{"formula": "Zr4ZnGa3", "sg": "Imm2", "xc": "r²SCAN with the coupling to phonons", "Sommerfeld coefficient γ in r2SCAN [mJ/(mol K²)]": 20.02}
{"formula": "LiCaN", "sg": "Pnma", "case": "temperature: 300, mass of: Li, mass: 1.0", "xc": "Boltzmann equation in r²SCAN, with Li's mass set to 1", "mean lattice thermal conductivity at 300 K by the Boltzmann equation in r2SCAN, with one element's mass changed [W/(m K)]": 12.30, "lattice thermal conductivity in its best direction at 300 K by the Boltzmann equation in r2SCAN, with one element's mass changed [W/(m K)]": 16.35, "lattice thermal conductivity in its worst direction at 300 K by the Boltzmann equation in r2SCAN, with one element's mass changed [W/(m K)]": 9.61, "ratio of the best direction's lattice thermal conductivity to the worst's at 300 K by the Boltzmann equation in r2SCAN, with one element's mass changed": 1.70, "mean lattice thermal conductivity with one isotope of each element at 300 K by the Boltzmann equation in r2SCAN, with one element's mass changed [W/(m K)]": 12.63, "mean width of the phonons, as a share of their frequency, at 300 K by the Boltzmann equation in r2SCAN, with one element's mass changed [%]": 1.31}
{"formula": "monoclinic Ga2S3", "sg": "Cc", "xc": "r2SCAN", "formation energy [eV per atom]": -0.81, "experiment": "formation enthalpy -516.3 kJ/mol, or -1.07 eV/atom (298 K)"}
{"formula": "RbIn₃O₅", "sg": "Pnma", "xc": "r2SCAN", "computed band gap [eV]": 2.09}
{"formula": "Fe₃CoGa", "sg": "R-3m", "xc": "r2SCAN", "largest atomic moment [μB]": 2.94, "magnetisation [T]": 1.82, "size of the spin polarisation at Fermi level [%]": 42, "lead of parallel spins over the best other order [meV per magnetic atom]": 88}
{"formula": "In4Se3S", "sg": "R3m", "xc": "r²SCAN+rVV10", "computed band gap [eV]": 0.89}
{"formula": "Pd2MnIn", "sg": "Fm-3m", "xc": "r2SCAN", "formation energy [eV per atom]": -0.56}
{"formula": "Y₃Ru", "sg": "Pnma", "xc": "r2SCAN", "volume [Å³ per atom]": 26.9}
{"formula": "Mo5Mn", "sg": "P4/mmm", "case": "(111) surface", "xc": "r2SCAN", "surface energy [J/m²]": 3.00}
{"formula": "(100) CdSiN₂ surface", "sg": "Pna2₁", "xc": "r²SCAN+rVV10", "ionization energy [eV]": 5.26}
{"formula": "CaTi2SnO6", "sg": "Amm2", "xc": "HSE06", "computed least direct gap [eV]": 2.78, "computed band gap with spin-orbit coupling [eV]": 2.78}
{"formula": "Li₂HgGeO₄", "sg": "I-42m", "xc": "r2SCAN", "static dielectric constant": 11.5}
{"formula": "TiNb₄In", "sg": "Cmmm", "xc": "G0W0 from r²SCAN", "lifetime of electrons at 2 eV by G0W0 [fs]": 5.4, "inelastic mean free path of electrons at 2 eV by G0W0 [nm]": 1.8, "inelastic mean free path of electrons at 5 eV by G0W0 [nm]": 0.51, "lifetime of holes at 2 eV by G0W0 [fs]": 3.4, "inelastic mean free path of holes at 2 eV by G0W0 [nm]": 1.0}
{"formula": "La4C5Cl2", "sg": "C2/m", "xc": "r2SCAN", "magnetic moment [μB per atom]": 0.00}
{"formula": "Sc4Ni2C5", "sg": "Pmm2", "case": "(111) surface, no spin", "xc": "r2SCAN", "surface energy [J/m²]": 1.56}
{"formula": "ZnAlSbTe", "sg": "R3m", "xc": "phonons at Γ and the response to a field (r²SCAN+rVV10)", "static permittivity, as AMSET was given it": 11.1, "polar phonon's effective energy [meV]": 29}
{"formula": "CdSiP₂ chalcopyrite", "xc": "HSE06, of the electrons alone, at long wavelengths", "birefringence": 0.045, "refractive index": 2.998, "experiment": "size of the birefringence 0.051 (at 2066 nm, 300 K, negative birefringence (ne < no)), refractive index 3.16 (at 1067 nm, in the basal plane, quoted index for the OPO signal beam)"}
{"formula": "alpha-Al2O3", "sg": "R-3c", "xc": "r2SCAN", "electronic permittivity": 3.06, "lowest optical vibration at Γ [cm⁻¹]": 308, "highest vibration at Γ, with the longitudinal shift [cm⁻¹]": 907, "experiment": "electronic permittivity 3.1 (single crystal, 300 K)"}
{"formula": "BaY₂MgO₅", "sg": "Immm", "xc": "HSE06", "volume [Å³ per atom]": 13.7}
{"formula": "BaGa₂As₂", "sg": "P2/m", "case": "temperature: 600", "xc": "a constant relaxation time in r²SCAN with spin-orbit coupling", "Seebeck coefficient without doping at 600 K [μV/K]": -34}
{"formula": "Sb₃Se₄", "sg": "C2/m", "xc": "r²SCAN+rVV10", "bulk modulus [GPa]": 32}
{"formula": "MgNb₂O₆", "sg": "Pnma", "xc": "HSE06, of the electrons alone, at long wavelengths", "birefringence": 0.236, "refractive index": 2.168}
{"formula": "Hf₂S", "sg": "Pnnm", "xc": "r2SCAN", "magnetic moment [μB per atom]": 0.00}
{"formula": "Mg₂GeSiN₄", "sg": "Pmn2₁", "xc": "HSE06", "computed band gap [eV]": 4.00}
{"formula": "CaMn(CO3)2", "sg": "R-3", "xc": "r²SCAN+U", "magnetic moment [μB per atom]": 0.00}
{"formula": "In₂GeS", "sg": "I-42d", "xc": "r²SCANh", "computed band gap [eV]": 0.80}
{"formula": "Pr3Nd2N4", "sg": "P-3m1", "case": "(0001) surface", "xc": "r2SCAN", "surface energy [J/m²]": 0.79}
{"formula": "Na₂CdGeO₄", "sg": "I-4", "xc": "r2SCAN", "volume [Å³ per atom]": 14.5}
{"formula": "β-NaAlO₂", "xc": "r2SCAN", "computed least direct gap [eV]": 4.69}
{"formula": "(110) SrCaYBiO₆ surface", "sg": "P2₁", "xc": "r2SCAN", "surface energy [J/m²]": 1.18}
{"formula": "Mg₃ZnTe₄", "sg": "I-42m", "xc": "Boltzmann equation in r²SCAN", "share of the lattice thermal conductivity that is tunnelling between modes at 300 K by the Boltzmann equation in r2SCAN [%]": 0.76, "ratio of the best direction's lattice thermal conductivity to the worst's at 300 K by the Boltzmann equation in r2SCAN": 1.05, "lattice thermal conductivity in r2SCAN at 300 K in the worst direction [W/(m K)]": 11.84, "mean width of the phonons, as a share of their frequency, at 300 K by the Boltzmann equation in r2SCAN [%]": 0.96, "mean lattice thermal conductivity at 300 K by the Boltzmann equation in r2SCAN [W/(m K)]": 12.25}
{"formula": "chalcopyrite CuGaTe₂", "case": "temperature: 300", "xc": "r2SCAN", "lattice thermal conductivity in its best direction at 300 K by the Boltzmann equation in r2SCAN [W/(m K)]": 11.85, "mean lattice thermal conductivity with one isotope of each element at 300 K by the Boltzmann equation in r2SCAN [W/(m K)]": 12.08, "share of the heat-carrying phonons' scattering that is by four-phonon collisions at 300 K by the Boltzmann equation in r2SCAN [%]": 14.8, "free path beyond which half of the heat is carried at 300 K by the Boltzmann equation in r2SCAN [nm]": 175.2, "lattice thermal conductivity along a at 300 K by the Boltzmann equation in r2SCAN [W/(m K)]": 11.83, "lattice thermal conductivity along b at 300 K by the Boltzmann equation in r2SCAN [W/(m K)]": 11.83, "experiment": "thermal conductivity 8 W/(m K) (polycrystal, 295 K, laser flash with Dulong-Petit heat capacity)"}